Simulation summary

| crystal | space group | theory | remark | volume [Å³/atom] | lab value |
|---|---|---|---|---|---|
| monoclinic CaNb2O6 (calcium metaniobate) | C2/m, no. 12 | HSE | doubtful: the cells may differ in a second way, such as a distortion that only some of them made, so their differences needn't come from the stated change | 13.8 | CaNb2O6 (Pbcn): volume = 12.41 Å³/atom (diffraction) |